Relaxed structures from a DFT study of Ru on Bi's site in SrBi2Ta2O9 (Cmc21)

They can include metastable forms and reference structures, such as a clean host or a free molecule. Learned potentials proposed many of the starting structures, and made any amorphous part.

A periodic cell (Bi15O72RuSr8Ta16, charge +1, net moment 4 μB), relaxed in HSE06 with forces of up to 0.11 eV/Å left:
112
Lattice="0 0 -11.1166 0 11.1055 -5.5583 12.5713 -2.7764 0" pbc="T T T"
O 10.522 8.366 -15.495
O 1.677 8.32 -15.439
O 6.181 8.576 -15.133
O 8.668 4.537 -14.12
O 3.913 7.356 -14.121
Ta 10.505 4.167 -14.015
O 0.028 6.66 -14.045
Ta 2.083 6.922 -13.996
Sr 0.008 9.719 -14.025
Bi 4.992 3.874 -13.37
Bi 7.498 6.737 -13.442
Bi 4.926 9.508 -13.435
O 1.683 2.719 -12.658
O 10.503 2.704 -12.727
O 2.23 5.436 -12.717
O 10.895 5.509 -12.657
O 10.444 8.275 -12.738
O 1.684 8.266 -12.645
O 6.32 5.337 -12.324
O 6.22 8.179 -12.346
O 6.078 2.438 -12.132
O 8.666 0.989 -11.379
O 0.018 9.98 -11.359
O 0.058 4.405 -11.326
O 8.661 6.534 -11.317
Ta 10.503 6.937 -11.254
O 3.92 9.304 -11.34
Sr 12.551 -1.44 -11.246
Ta 10.48 1.359 -11.247
O 3.905 3.428 -11.159
Ta 2.042 4.109 -11.218
Sr 12.569 4.144 -11.237
Ta 2.073 9.701 -11.243
Bi 7.408 -1.102 -10.742
Bi 5.023 7.15 -10.662
Bi 7.64 4.441 -10.599
Ru 5.079 1.925 -10.503
O 1.988 -0.011 -9.957
O 10.484 2.807 -9.957
O 2.155 5.559 -9.955
O 10.92 0.012 -9.885
O 1.591 2.783 -9.866
O 10.933 5.584 -9.897
O 1.693 8.347 -9.882
O 10.486 8.371 -9.947
O 6.151 0.434 -9.812
O 6.247 8.523 -9.57
O 6.364 5.787 -9.534
O 6.365 3.107 -9.359
O 3.925 1.695 -8.977
O 8.632 -0.96 -8.584
O 8.707 4.617 -8.585
O 0.02 6.666 -8.573
O 3.929 7.294 -8.568
Ta 10.43 -1.364 -8.475
O 0.051 1.133 -8.465
Ta 2.039 1.367 -8.501
Ta 10.533 4.179 -8.467
Ta 2.085 6.932 -8.463
Sr 0.007 9.726 -8.457
Sr 0.002 4.155 -8.432
Bi 7.475 1.286 -7.888
Bi 7.573 6.835 -7.879
Bi 4.974 9.512 -7.933
Bi 5.078 4.119 -7.831
O 2.201 -0.081 -7.204
O 10.5 2.723 -7.183
O 2.102 5.478 -7.175
O 10.439 8.272 -7.17
O 10.885 -0.048 -7.109
O 1.841 2.705 -7.11
O 10.913 5.501 -7.099
O 1.672 8.256 -7.105
O 6.276 -0.133 -6.858
O 6.354 5.447 -6.777
O 6.227 8.185 -6.782
O 6.227 2.664 -6.708
O 8.645 1.042 -5.857
O 0.017 4.361 -5.796
O 8.666 6.515 -5.767
O 12.553 7.149 -5.796
O 3.899 9.302 -5.809
Sr 0.007 1.392 -5.694
Ta 10.492 1.371 -5.699
O 3.962 3.857 -5.708
Ta 2.109 4.146 -5.67
Sr 0.01 6.898 -5.668
Ta 10.505 6.916 -5.679
Ta 2.065 9.669 -5.685
Bi 7.509 -1.171 -5.183
Bi 4.987 1.631 -5.079
Bi 7.543 4.399 -5.05
Bi 4.991 7.177 -5.113
O 2.087 0.041 -4.403
O 10.51 2.812 -4.393
O 2.076 5.586 -4.377
O 10.887 0.027 -4.339
O 1.69 2.789 -4.329
O 10.914 5.559 -4.315
O 6.323 0.198 -4.071
O 6.299 5.745 -3.982
O 6.228 2.94 -3.866
O 12.562 -1.636 -2.982
O 8.662 -0.931 -3.049
O 3.904 1.754 -3.007
Ta 10.484 -1.376 -2.911
Ta 2.064 1.376 -2.895
Sr 0.002 4.151 -2.911
Bi 7.512 1.154 -2.365
O 2.076 -0.091 -1.631
O 10.911 -0.043 -1.542
O 6.343 -0.257 -1.37

A periodic cell (Bi15O72RuSr8Ta16, charge +3, net moment 2 μB), relaxed in HSE06 with forces of up to 0.30 eV/Å left:
112
Lattice="0 0 -11.1166 0 11.1055 -5.5583 12.5713 -2.7764 0" pbc="T T T"
Bi 7.699 9.299 -16.563
O 10.561 8.391 -15.493
O 1.669 8.345 -15.427
O 6.267 8.517 -15.204
O 8.659 4.556 -14.07
O 3.926 7.361 -14.141
Ta 10.501 4.172 -13.978
O 0.02 6.683 -14.042
Ta 2.066 6.958 -13.994
Sr 0.007 9.754 -14.019
Bi 5.047 3.985 -13.519
Bi 7.539 6.747 -13.468
Bi 4.97 9.468 -13.37
O 1.7 2.749 -12.654
O 10.464 2.71 -12.713
O 2.195 5.487 -12.71
O 10.426 8.27 -12.725
O 10.905 5.519 -12.641
O 1.697 8.31 -12.648
O 6.358 5.349 -12.347
O 6.232 8.131 -12.323
O 6.014 2.547 -12.195
O 3.946 9.319 -11.362
O 8.635 0.993 -11.31
O 0.027 4.457 -11.341
O 8.663 6.45 -11.306
O 0.006 9.983 -11.333
Sr 12.549 -1.441 -11.222
Ta 10.437 1.359 -11.219
O 3.893 3.583 -11.176
Ta 1.922 4.178 -11.221
Sr 0 6.975 -11.214
Ta 10.535 6.957 -11.24
Ta 2.094 9.728 -11.237
O 4.72 0.586 -10.816
Bi 7.729 4.487 -10.756
Ru 4.94 2.22 -10.554
Bi 5.031 7.084 -10.631
O 10.486 2.831 -9.955
O 2.03 0.014 -9.924
O 10.923 0.042 -9.865
O 1.564 2.812 -9.89
O 2.11 5.594 -9.939
O 10.913 5.606 -9.872
O 1.714 8.369 -9.879
O 10.458 8.388 -9.943
O 6.312 2.69 -9.562
O 6.353 5.62 -9.584
O 6.28 8.409 -9.511
O 3.867 1.984 -8.853
O 8.624 -1.031 -8.632
O 8.667 4.568 -8.621
Ta 10.425 -1.353 -8.463
Ta 2.048 1.413 -8.483
O 12.562 3.931 -8.536
Ta 10.527 4.171 -8.461
O 3.942 7.305 -8.528
O 0.05 1.164 -8.445
Sr 12.558 1.396 -8.41
Ta 2.09 6.967 -8.441
Sr 0.013 9.733 -8.44
Bi 7.595 6.636 -7.956
Bi 5.017 9.481 -7.829
Bi 7.647 1.202 -7.691
Bi 5.024 4.024 -7.678
O 2.212 -0.029 -7.171
O 10.465 2.724 -7.176
O 2.084 5.507 -7.16
O 10.491 8.301 -7.155
O 10.839 -0.028 -7.09
O 1.77 2.755 -7.084
O 10.827 5.522 -7.079
O 1.656 8.288 -7.105
O 6.308 -0.153 -6.81
O 6.329 2.652 -6.69
O 6.367 5.406 -6.725
O 6.312 8.1 -6.749
O 8.634 1.068 -5.802
O 12.565 1.622 -5.772
O 3.966 3.881 -5.763
O 3.881 9.155 -5.825
O 0.002 9.922 -5.775
Sr 0.016 1.402 -5.696
Ta 10.533 1.395 -5.657
Ta 2.082 4.163 -5.663
O 8.627 6.748 -5.72
Sr 0.006 6.943 -5.661
Ta 10.52 6.916 -5.657
Ta 2.08 9.696 -5.667
Bi 4.94 7.111 -5.083
Bi 7.534 -1.249 -5.022
Bi 5.035 1.506 -5.021
Bi 7.559 4.34 -5.023
O 2.096 0.051 -4.387
O 10.5 2.834 -4.378
O 2.082 5.605 -4.373
O 10.884 0.046 -4.321
O 1.698 2.818 -4.322
O 10.876 5.577 -4.304
O 6.284 0.104 -3.951
O 6.25 2.941 -3.916
O 6.281 5.674 -3.926
O 3.918 1.764 -3.056
O 8.667 -0.963 -3.004
O 0.002 1.163 -2.986
Ta 10.52 -1.371 -2.886
Ta 2.079 1.395 -2.882
Sr 12.57 1.397 -2.902
Bi 7.509 1.102 -2.141
O 2.097 -0.066 -1.608
O 10.901 -0.02 -1.521
O 6.522 -0.451 -1.166

A periodic cell (Bi15O72RuSr8Ta16, charge +5), relaxed in DD-RSH-CAM:
112
Lattice="0 0 -11.1166 0 11.1055 -5.5583 12.5713 -2.7764 0" pbc="T T T"
O 10.569 8.406 -15.464
O 1.683 8.356 -15.439
O 6.258 8.385 -15.202
O 3.911 7.37 -14.154
O 8.662 4.452 -14.135
O 0.021 6.699 -14.116
Ta 10.533 4.157 -13.999
Sr 12.547 6.943 -14.036
Ta 2.035 6.97 -14.005
Bi 5.021 3.971 -13.476
Bi 7.457 6.809 -13.544
Bi 4.899 9.419 -13.356
O 10.537 2.746 -12.699
O 1.721 2.778 -12.678
O 2.132 5.515 -12.71
O 10.892 5.527 -12.676
O 1.689 8.322 -12.683
O 10.551 8.315 -12.703
O 6.397 5.324 -12.46
O 6.184 8.089 -12.35
O 6.015 2.704 -12.011
O 8.684 6.51 -11.368
O 3.915 9.309 -11.422
O 0.039 9.976 -11.35
Sr 12.545 -1.429 -11.267
O 8.687 0.994 -11.345
O 0.026 4.442 -11.322
Ta 10.527 6.962 -11.252
Ta 10.473 1.363 -11.225
O 3.887 3.635 -11.194
Ta 1.904 4.199 -11.226
Sr 12.558 4.214 -11.218
Ta 2.054 9.746 -11.24
Bi 7.731 4.518 -10.9
O 4.874 0.748 -10.555
Bi 4.926 7.093 -10.623
Ru 4.946 2.345 -10.499
O 10.927 0.037 -9.862
O 2.149 0.059 -9.917
O 1.583 2.796 -9.921
O 10.515 2.821 -9.93
O 2.06 5.594 -9.934
O 10.907 5.619 -9.903
O 1.722 8.384 -9.907
O 10.489 8.379 -9.923
O 6.393 5.706 -9.764
O 6.196 8.4 -9.556
O 6.21 3.088 -9.455
O 3.91 2.464 -8.764
O 8.678 4.62 -8.67
O 12.55 4.019 -8.561
O 3.907 7.292 -8.577
Ta 10.465 -1.348 -8.457
O 0.092 1.134 -8.489
Ta 1.937 1.44 -8.475
Sr 12.553 1.475 -8.454
Ta 10.521 4.197 -8.481
O 8.666 -1.014 -8.417
Ta 2.054 6.998 -8.442
Sr 0.01 9.748 -8.441
Bi 7.528 6.532 -8.132
Bi 4.975 9.434 -7.791
Bi 7.718 0.952 -7.736
Bi 5.177 3.645 -7.596
O 2.223 0.034 -7.175
O 10.544 2.769 -7.162
O 1.982 5.561 -7.162
O 10.967 -0.001 -7.121
O 1.687 2.78 -7.115
O 10.811 5.569 -7.092
O 1.68 8.336 -7.12
O 10.603 8.348 -7.137
O 6.214 5.255 -7.03
O 6.365 -0.318 -6.777
O 6.251 8.023 -6.774
O 6.357 2.415 -6.592
O 3.943 3.87 -6.014
O 8.712 0.983 -5.913
O 3.882 9.175 -5.794
Sr 0.018 1.398 -5.661
Ta 10.561 1.388 -5.688
Ta 2.026 4.193 -5.698
Sr 12.567 4.203 -5.696
O 0.038 4.404 -5.719
O 8.629 6.897 -5.733
Ta 10.514 6.935 -5.669
O 0.021 9.931 -5.706
Ta 2.073 9.727 -5.648
Bi 7.652 9.086 -5.51
Bi 7.468 -1.371 -5.099
Bi 4.841 7.089 -5.061
Bi 5.028 1.383 -4.869
Bi 7.569 4.242 -4.861
O 2.106 0.051 -4.381
O 1.804 2.83 -4.351
O 10.512 2.803 -4.384
O 2.153 5.602 -4.391
O 10.883 0.043 -4.34
O 10.836 5.577 -4.331
O 6.337 0.026 -3.969
O 6.264 5.644 -3.99
O 6.22 2.908 -3.853
O 0.034 1.22 -3.017
O 3.952 1.696 -2.97
Ta 10.552 -1.36 -2.895
O 8.697 -0.936 -2.884
Ta 2.082 1.407 -2.872
Sr 0.007 4.168 -2.92
Bi 7.616 0.887 -2.142
O 2.053 -0.03 -1.586
O 10.937 0.01 -1.54
O 6.462 -0.491 -1.138

A periodic cell (Bi15O72RuSr8Ta16, charge +3), relaxed in DD-RSH-CAM with forces of up to 0.13 eV/Å left:
112
Lattice="0 0 -11.1166 0 11.1055 -5.5583 12.5713 -2.7764 0" pbc="T T T"
Bi 7.68 9.235 -16.553
O 10.612 8.372 -15.486
O 1.662 8.346 -15.44
O 6.258 8.486 -15.213
O 3.903 7.335 -14.177
O 8.688 4.541 -14.106
O 0.024 6.7 -14.055
Ta 10.524 4.173 -13.987
Ta 2.045 6.958 -14.001
Sr 0.008 9.764 -14.02
Bi 5.024 3.985 -13.471
Bi 7.536 6.731 -13.437
Bi 4.98 9.451 -13.305
O 10.514 2.739 -12.703
O 1.704 2.761 -12.667
O 2.159 5.507 -12.703
O 10.916 5.533 -12.663
O 1.698 8.316 -12.665
O 10.482 8.287 -12.71
O 6.398 5.3 -12.362
O 6.202 8.073 -12.327
O 5.987 2.56 -12.156
O 3.924 9.331 -11.385
O 8.676 1.04 -11.33
O 0.033 4.446 -11.343
O 8.689 6.434 -11.326
O 0.014 9.972 -11.334
Sr 12.556 -1.433 -11.227
Ta 10.479 1.37 -11.223
O 3.891 3.623 -11.187
Ta 1.929 4.178 -11.22
Sr 0.003 6.975 -11.225
Ta 10.539 6.955 -11.247
Ta 2.073 9.733 -11.241
O 4.571 0.653 -10.953
Bi 7.703 4.473 -10.738
Ru 4.874 2.18 -10.593
Bi 5.029 7.089 -10.576
O 2.05 0.011 -9.923
O 10.924 0.035 -9.88
O 1.567 2.813 -9.907
O 10.529 2.82 -9.937
O 2.088 5.588 -9.934
O 10.924 5.6 -9.889
O 1.718 8.368 -9.896
O 10.478 8.373 -9.932
O 6.178 2.799 -9.58
O 6.386 5.658 -9.595
O 6.248 8.441 -9.521
O 3.863 1.995 -8.864
O 8.652 -1.093 -8.644
O 8.695 4.569 -8.618
O 0.006 6.732 -8.55
Ta 10.436 -1.357 -8.473
O 0.072 1.181 -8.467
Ta 2.041 1.419 -8.486
Ta 10.549 4.181 -8.469
O 3.922 7.319 -8.536
Sr 0.016 9.741 -8.453
Sr 12.557 1.401 -8.419
Ta 2.067 6.971 -8.443
Bi 7.626 6.581 -7.918
Bi 4.999 9.442 -7.779
Bi 7.598 1.196 -7.65
Bi 5.024 3.985 -7.676
O 2.182 -0.011 -7.167
O 10.533 2.76 -7.162
O 2.05 5.528 -7.153
O 10.84 -0.017 -7.111
O 1.772 2.767 -7.105
O 10.849 5.544 -7.099
O 1.655 8.301 -7.119
O 10.544 8.327 -7.145
O 6.328 -0.205 -6.781
O 6.314 8.089 -6.759
O 6.29 2.605 -6.687
O 6.411 5.35 -6.746
O 8.654 1.119 -5.837
O 12.568 1.594 -5.778
O 3.941 3.88 -5.775
O 3.864 9.153 -5.834
O 0.018 9.923 -5.777
Sr 0.01 1.406 -5.711
Ta 10.55 1.396 -5.672
Ta 2.078 4.162 -5.669
O 8.663 6.783 -5.741
Sr 0.012 6.93 -5.675
Ta 10.551 6.919 -5.661
Ta 2.062 9.696 -5.666
Bi 7.53 -1.246 -4.95
Bi 7.536 4.319 -4.971
Bi 4.93 7.092 -5.031
Bi 5.02 1.505 -4.947
O 2.079 0.044 -4.38
O 10.544 2.817 -4.37
O 2.048 5.593 -4.371
O 10.865 0.035 -4.34
O 1.702 2.812 -4.336
O 10.893 5.57 -4.326
O 6.305 0.124 -3.934
O 6.212 2.96 -3.893
O 6.297 5.685 -3.92
O 8.678 -0.967 -2.97
O 0.006 1.188 -3.003
O 3.903 1.761 -3.038
Ta 10.537 -1.37 -2.889
Ta 2.061 1.4 -2.883
Sr 0.001 4.177 -2.917
Bi 7.516 1.07 -2.072
O 2.065 -0.05 -1.606
O 10.911 -0.006 -1.539
O 6.5 -0.442 -1.095

A periodic cell (Bi15O72RuSr8Ta16, charge +2, net moment 3 μB), relaxed in DD-RSH-CAM with forces of up to 0.13 eV/Å left:
112
Lattice="0 0 -11.1166 0 11.1055 -5.5583 12.5713 -2.7764 0" pbc="T T T"
O 1.675 8.314 -15.457
O 10.549 8.348 -15.484
O 6.139 8.621 -15.127
O 8.699 4.533 -14.155
O 0.028 6.675 -14.056
O 3.886 7.362 -14.133
Ta 10.533 4.166 -14.019
Ta 2.066 6.926 -13.993
Sr 0.008 9.724 -14.038
Bi 7.487 6.764 -13.447
Bi 4.924 9.493 -13.383
Bi 4.995 3.844 -13.307
O 10.534 2.719 -12.72
O 2.196 5.459 -12.702
O 10.903 5.516 -12.676
O 1.676 8.281 -12.661
O 10.465 8.289 -12.724
O 6.384 5.3 -12.366
O 6.185 8.131 -12.353
O 6.03 2.381 -12.12
O 8.695 0.972 -11.405
O 0.002 9.965 -11.359
Sr 12.552 -1.445 -11.257
Ta 10.5 1.357 -11.252
O 0.061 4.383 -11.334
O 8.689 6.486 -11.324
Ta 10.549 6.942 -11.26
O 3.899 9.305 -11.343
O 3.895 3.432 -11.151
Ta 2.026 4.104 -11.219
Sr 12.57 4.134 -11.242
Ta 2.068 9.698 -11.246
Bi 7.368 -1.072 -10.714
Bi 7.722 4.579 -10.668
Bi 5.018 7.131 -10.614
Ru 5.118 2.007 -10.433
O 10.528 2.784 -9.95
O 1.976 -0.022 -9.949
O 10.924 -0.003 -9.902
O 6.112 0.493 -9.864
O 1.586 2.772 -9.887
O 2.119 5.537 -9.941
O 10.926 5.572 -9.915
O 1.684 8.339 -9.902
O 10.497 8.354 -9.939
O 6.423 5.805 -9.571
O 6.209 8.541 -9.577
O 6.176 3.087 -9.53
O 3.909 1.73 -8.993
O 8.659 -0.95 -8.567
O 8.714 4.574 -8.613
O 0.022 6.686 -8.578
O 3.908 7.29 -8.588
Ta 10.443 -1.362 -8.481
O 0.065 1.145 -8.469
Ta 2.025 1.37 -8.505
Sr 0.004 4.162 -8.459
Ta 10.539 4.176 -8.472
Ta 2.061 6.936 -8.471
Sr 0.005 9.722 -8.463
Bi 4.957 9.479 -7.888
Bi 7.526 1.237 -7.762
Bi 7.558 6.797 -7.814
Bi 4.985 4.107 -7.655
O 2.171 -0.061 -7.19
O 10.546 2.74 -7.174
O 2.078 5.502 -7.164
O 10.471 8.295 -7.16
O 10.902 -0.037 -7.127
O 1.846 2.725 -7.13
O 10.905 5.514 -7.12
O 1.675 8.271 -7.126
O 6.323 -0.188 -6.833
O 6.334 5.432 -6.753
O 6.204 8.162 -6.773
O 6.204 2.634 -6.733
O 8.672 1.067 -5.902
O 0.026 4.351 -5.809
O 8.687 6.51 -5.78
O 12.554 7.132 -5.803
O 3.876 9.308 -5.832
Sr 0.015 1.387 -5.711
Ta 10.532 1.372 -5.705
O 3.943 3.9 -5.744
Ta 2.061 4.154 -5.669
Sr 0.008 6.911 -5.686
Ta 10.522 6.914 -5.682
Ta 2.046 9.668 -5.685
Bi 7.506 -1.21 -5.115
Bi 4.974 7.202 -5.065
Bi 5.004 1.61 -5.003
Bi 7.553 4.415 -4.985
O 2.051 0.02 -4.392
O 10.89 0.018 -4.364
O 1.701 2.782 -4.353
O 10.551 2.789 -4.389
O 2.044 5.567 -4.365
O 10.92 5.55 -4.335
O 6.371 0.223 -4.074
O 6.339 5.808 -3.985
O 6.194 2.977 -3.856
O 8.687 -0.911 -3.053
O 12.561 -1.616 -2.997
O 3.889 1.735 -3.024
Ta 10.51 -1.378 -2.912
Ta 2.048 1.371 -2.898
Sr 0.006 4.154 -2.909
Bi 7.549 1.111 -2.325
O 2.04 -0.066 -1.618
O 10.923 -0.034 -1.563
O 1.692 2.732 -1.564
O 6.376 -0.303 -1.388

A periodic cell (Bi15O72RuSr8Ta16, charge +1, net moment 2 μB), relaxed in DD-RSH-CAM:
112
Lattice="0 0 -11.1166 0 11.1055 -5.5583 12.5713 -2.7764 0" pbc="T T T"
O 1.677 8.314 -15.456
O 10.541 8.34 -15.492
O 6.14 8.633 -15.135
O 8.699 4.529 -14.15
O 0.033 6.668 -14.057
O 3.889 7.356 -14.143
Ta 10.529 4.166 -14.023
Ta 2.07 6.919 -13.998
Sr 0.014 9.733 -14.031
Bi 7.503 6.757 -13.408
Bi 4.933 9.51 -13.384
Bi 4.998 3.852 -13.314
O 10.541 2.72 -12.721
O 2.206 5.455 -12.701
O 10.906 5.515 -12.677
O 1.683 8.272 -12.663
O 10.477 8.288 -12.726
O 6.187 8.141 -12.356
O 6.363 5.32 -12.348
O 6.13 2.48 -12.144
O 8.69 1.004 -11.393
O 8.685 6.533 -11.35
O 0.013 9.955 -11.356
Ta 10.504 1.357 -11.256
O 0.065 4.385 -11.337
Ta 10.521 6.933 -11.261
O 3.897 9.306 -11.349
Sr 12.557 -1.448 -11.245
O 3.892 3.395 -11.169
Ta 2.032 4.097 -11.221
Sr 12.568 4.136 -11.244
Ta 2.059 9.697 -11.247
Bi 7.381 -1.049 -10.687
Bi 7.633 4.466 -10.64
Bi 5.019 7.151 -10.622
Ru 5.1 1.972 -10.445
O 10.538 2.782 -9.951
O 1.992 -0.016 -9.947
O 10.923 0.002 -9.911
O 1.588 2.772 -9.884
O 2.132 5.528 -9.941
O 10.915 5.566 -9.912
O 1.685 8.332 -9.902
O 10.517 8.346 -9.938
O 6.132 0.494 -9.814
O 6.406 5.805 -9.565
O 6.215 8.547 -9.577
O 6.206 3.123 -9.5
O 3.895 1.754 -8.873
O 8.672 -0.956 -8.596
O 8.705 4.537 -8.599
O 0.027 6.68 -8.582
O 3.903 7.297 -8.593
Ta 10.468 -1.37 -8.482
O 0.035 1.143 -8.492
Ta 2.067 1.381 -8.497
Sr 0.003 4.153 -8.452
Ta 10.531 4.171 -8.476
Ta 2.062 6.933 -8.469
Sr 0.002 9.72 -8.469
Bi 4.972 9.497 -7.886
Bi 7.508 1.254 -7.789
Bi 5.009 4.077 -7.752
Bi 7.551 6.792 -7.838
O 2.152 -0.061 -7.184
O 10.549 2.736 -7.173
O 2.073 5.499 -7.159
O 10.483 8.284 -7.161
O 10.894 -0.036 -7.124
O 1.789 2.725 -7.12
O 10.91 5.508 -7.124
O 1.675 8.27 -7.124
O 6.319 -0.175 -6.842
O 6.352 5.411 -6.781
O 6.208 8.159 -6.79
O 6.203 2.634 -6.735
O 8.67 1.064 -5.891
O 3.928 3.844 -5.75
O 0.015 4.356 -5.791
O 8.692 6.504 -5.785
O 12.561 7.132 -5.8
O 3.877 9.309 -5.834
Sr 0.009 1.378 -5.717
Ta 10.525 1.37 -5.704
Ta 2.073 4.142 -5.674
Sr 0.012 6.902 -5.686
Ta 10.522 6.91 -5.687
Ta 2.049 9.672 -5.682
Bi 7.52 -1.174 -5.092
Bi 4.987 7.203 -5.067
Bi 4.994 1.629 -5.024
Bi 7.544 4.425 -5.015
O 2.062 0.016 -4.387
O 10.884 0.012 -4.359
O 10.545 2.791 -4.386
O 2.052 5.562 -4.365
O 1.692 2.776 -4.347
O 10.926 5.547 -4.335
O 6.358 0.235 -4.061
O 6.344 5.807 -3.995
O 6.19 2.984 -3.875
O 8.685 -0.973 -3.063
O 12.569 -1.624 -2.995
O 3.889 1.747 -3.018
Ta 10.502 -1.385 -2.916
Ta 2.046 1.372 -2.9
Sr 0.003 4.149 -2.918
Bi 7.494 1.193 -2.287
O 2.045 -0.067 -1.616
O 10.915 -0.039 -1.562
O 1.683 2.729 -1.562
O 6.351 -0.263 -1.362

A periodic cell (Bi15O72RuSr8Ta16, net moment 1 μB), relaxed in DD-RSH-CAM with forces of up to 0.26 eV/Å left:
112
Lattice="0 0 -11.1166 0 11.1055 -5.5583 12.5713 -2.7764 0" pbc="T T T"
O 1.663 8.316 -15.456
O 10.539 8.347 -15.498
O 6.148 8.619 -15.139
O 8.692 4.526 -14.155
O 0.027 6.676 -14.055
O 3.884 7.348 -14.148
Ta 10.522 4.167 -14.024
Ta 2.067 6.926 -14.004
Sr 0.011 9.737 -14.027
Bi 7.502 6.745 -13.394
Bi 4.955 9.535 -13.401
Bi 4.989 3.86 -13.305
O 10.527 2.725 -12.723
O 2.179 5.465 -12.699
O 10.902 5.516 -12.673
O 1.683 8.277 -12.661
O 10.481 8.283 -12.73
O 6.183 8.145 -12.369
O 6.348 5.326 -12.34
O 6.136 2.496 -12.158
O 8.698 1.007 -11.394
O 3.894 9.318 -11.353
O 0.015 9.958 -11.354
Ta 10.524 1.364 -11.253
O 0.035 4.389 -11.339
O 8.685 6.553 -11.349
Ta 10.514 6.929 -11.255
Sr 12.562 -1.439 -11.242
O 3.888 3.504 -11.182
Ta 2.059 4.103 -11.221
Sr -0.001 6.911 -11.243
Ta 2.058 9.701 -11.246
Bi 7.424 -1.056 -10.658
Bi 7.594 4.422 -10.598
Bi 5.03 7.177 -10.627
Ru 5.099 1.944 -10.453
O 1.964 -0.02 -9.943
O 10.917 0.008 -9.902
O 1.595 2.779 -9.884
O 10.521 2.79 -9.947
O 2.093 5.545 -9.936
O 10.917 5.568 -9.906
O 1.675 8.337 -9.899
O 10.526 8.351 -9.943
O 6.262 0.462 -9.703
O 6.377 5.795 -9.556
O 6.219 8.559 -9.573
O 6.291 3.087 -9.414
O 3.887 1.705 -8.872
O 8.674 -0.977 -8.61
O 8.705 4.554 -8.6
O 0.011 6.679 -8.566
O 3.893 7.302 -8.593
Ta 10.476 -1.374 -8.474
O 0.02 1.151 -8.493
Ta 2.076 1.38 -8.5
Ta 10.529 4.166 -8.465
Ta 2.063 6.935 -8.467
Sr 12.569 6.945 -8.466
Sr 0.005 4.151 -8.441
Bi 7.434 1.279 -7.927
Bi 5 9.515 -7.891
Bi 5.038 4.07 -7.821
Bi 7.552 6.792 -7.847
O 2.136 -0.057 -7.177
O 10.52 2.728 -7.163
O 2.073 5.508 -7.156
O 10.478 8.281 -7.169
O 10.883 -0.039 -7.113
O 1.788 2.726 -7.122
O 10.905 5.503 -7.117
O 1.664 8.275 -7.12
O 6.316 -0.158 -6.858
O 6.172 2.62 -6.755
O 6.363 5.391 -6.802
O 6.198 8.139 -6.804
O 8.682 1.009 -5.764
O 0.025 4.356 -5.798
O 8.69 6.519 -5.804
O 12.553 7.14 -5.81
O 3.872 9.309 -5.818
Sr 0.013 1.382 -5.714
Ta 10.499 1.361 -5.691
O 3.92 3.838 -5.749
Ta 2.077 4.143 -5.677
Sr 0.006 6.893 -5.683
Ta 10.521 6.917 -5.688
Ta 2.05 9.675 -5.686
Bi 7.546 -1.095 -5.116
Bi 4.99 7.204 -5.073
Bi 4.993 1.643 -5.05
Bi 7.535 4.406 -5.029
O 2.064 0.019 -4.382
O 10.56 2.8 -4.383
O 2.048 5.563 -4.36
O 10.926 0.012 -4.343
O 1.691 2.776 -4.34
O 10.92 5.558 -4.332
O 6.34 0.239 -4.047
O 6.352 5.806 -4.011
O 6.185 2.994 -3.905
O 8.697 -0.964 -3.08
O 0.006 1.141 -2.982
O 3.889 1.756 -3.007
Ta 10.51 -1.377 -2.918
Ta 2.052 1.376 -2.895
Sr 0.008 4.157 -2.914
Bi 7.494 1.202 -2.261
O 2.053 -0.063 -1.61
O 10.916 -0.044 -1.557
O 1.682 2.733 -1.554
O 6.358 -0.256 -1.329
